Computed values

Task: estimate the DFT-r2SCAN result for TlMgCl3 (Pm-3m).
Answer: density ρ 4.52 g/cm3 and E_coh per atom 3.32 eV/atom

Task: estimate the DFT-r2SCAN result for Y5Pb3 (P63/mcm).
Answer: formation energy per atom -0.74 eV/atom
When it is measured, the formation enthalpy is -535.2 kJ/mol, or -0.6934 eV/atom (direct isoperibol calorimetry).

Q: What does r2SCAN linear response, mean field give for TlFeSe2 (C2/m)?
A: The mean-field T_N from linear-response exchange constants is 1921 K.

Task: estimate the r2SCAN+rVV10 result for orthorhombic sodium perchlorate (Cmcm).
Answer: theoretical band gap Eg 6.65 eV

Task: estimate the r2SCAN+U result for NaAlV3O8 (Cm) (remark: the magnetic order is undecided).
Answer: largest atomic magnetic moment 0.81 μ_B, μ0M 0.25 T and E(lowest non-FM order) − E(FM) 0.0 meV per magnetic atom

Q: What does DFT-r2SCAN give for NaBa2Fe3O7 (R3)?
A: The total magnetic moment per atom is 0.00 μB/atom.

Q: What does r2SCAN+rVV10 give for thallium bismuth disulfide (C2/c)?
A: The bulk elastic modulus is 27 GPa.
When TlBiS2 (R-3m) is measured, the bulk modulus is 37.6 GPa.

Task: estimate the DFT-HSE06 result for Tl2ThCl6 (P21/c).
Answer: theoretical minimum direct energy gap 5.27 eV

Q: What does DFT-r2SCAN give for CaTc2C2 (Fddd)?
A: The total magnetic moment per atom is 0.00 μB/atom.

Q: What does rev-vdW-DF2 give for La2GeI2 (P-3m1)?
A: The theoretical band gap Eg is 0.30 eV.

Task: estimate the r2SCAN+U result for magnesiochromite (magnesium chromite) (gap: HSE06, wavelength: 589, thickness: 500).
Answer: theoretical Kane energy parameter of the lowest vertical band-to-band transition 0.01 eV

Q: What does DFT-PBE give for ScVCo4Be2 (R-3m)?
A: The density ρ is 6.55 g/cm3, the formation energy with respect to competing phases is 46 meV per atom, the E_coh per atom is 4.90 eV/atom and the DOS at EF is 0.18 per eV per atom.

Q: What does r2SCAN+rVV10 give for BaFe2OSe2 (Pmmn)?
A: The volume per atom is 22.2 A^3/atom.

Q: What does r2SCAN+U+rVV10 give for RbTiCl3 (C2/m)?
A: The formation energy per atom is -2.07 eV/atom.
As measured, RbTiCl3 (phase not stated) has a formation enthalpy of -246.6 kcal/mol.

Q: What does r2SCAN+rVV10 give for Eu2CoO4 (I4/mmm)?
A: The volume per atom is 11.9 A^3/atom.

Q: What does r2SCAN+rVV10 give for Na2AuBi (Cmme)?
A: The volume per atom is 27.1 A^3/atom.

Task: estimate the DFT-r2SCAN result for RbIr2Ge2 (I4/mmm).
Answer: total magnetic moment per atom 0.00 μB/atom

Q: What does r2SCAN+U give for FeCr2O6 (P42/mnm)?
A: The largest atomic magnetic moment is 3.92 μ_B, the μ0M is 0.27 T, the modulus of the electron spin polarization P(EF) is 100 % and the E(lowest non-FM order) − E(FM) is -13 meV per magnetic atom.

Task: estimate the DFT-r2SCAN result for BaP2N4 (Ama2).
Answer: total magnetic moment per atom 0.00 μB/atom

Task: estimate the DFT-r2SCAN result for ordered Cs1.25Rb0.75Pt (Pm).
Answer: density ρ 6.13 g/cm3, formation energy with respect to competing phases 60 meV per atom and E_coh per atom 2.45 eV/atom

Task: estimate the r2SCAN+U+rVV10 result for K3NaFeCl6 (C2).
Answer: total magnetic moment per atom 0.00 μB/atom

Q: What does r2SCAN+U give for Co2CrAsO6 (R3)?
A: The formation energy per atom is -1.61 eV/atom.

Task: estimate the DFT-r2SCAN result for LaFe2As2 (I4/mmm).
Answer: volume per atom 18.9 A^3/atom

Q: What does HSEsol give for NaNbSe2 (P63/mmc)?
A: The theoretical minimum direct energy gap is 1.70 eV, the density ρ is 5.78 g/cm3 and the formation energy with respect to competing phases is -43 meV per atom.